Computed values

We ran r2SCAN+SOC on Nb8Sn3AuC4 [Imm2, No. 44] (P = 6 GPa) and found that its volume is 15.2 Å³ per atom.

We ran HSE06+D3(BJ) on C4H5N3Se5 [P-1] and found that its theoretical smallest direct gap is 1.827 eV.

When digallium pentatelluride [I4/m, No. 87] (+1% strain applied along the [100] axis) is calculated with DFT-PBEsol, the volume is 30.4 Å³ per atom.

We ran HSEsol on L21 NbCo2Al and found that its theoretical band gap is 0.00 eV.

We ran DFT (LDA) on cadmoindite (In2CdS4) and found that its theoretical smallest direct gap is 1.174 eV. Experimentally, it has a smallest direct gap of 2.62 eV (300 K, absorption).

When Ge2N2O [Cmc2_1, No. 36] (+1% strain applied along the [010] axis) is calculated with DFT-PBEsol, the volume is 13.9 Å³ per atom. When unstrained Ge2N2O (Cmc21) is measured, the volume is 13.68 Å³/atom (diffraction).

We ran SevenNet-0 (machine-learned potential) on BaBiAsO6 [P312, No. 149] and found that its shear modulus (Hill average) is 33.60 GPa, its Young's modulus (Hill average) is 88.11 GPa, its elastic constant C11 is 164.6 GPa, its elastic constant C12 is 82.57 GPa, its elastic constant C13 is 43.79 GPa and its elastic constant C33 is 86.30 GPa.

When MgMnF6 [P312, No. 149] is calculated with vdW-DF-cx (remark: doubtful: it includes the strain energy of another functional's geometry), the formation energy is -2.92 eV per atom.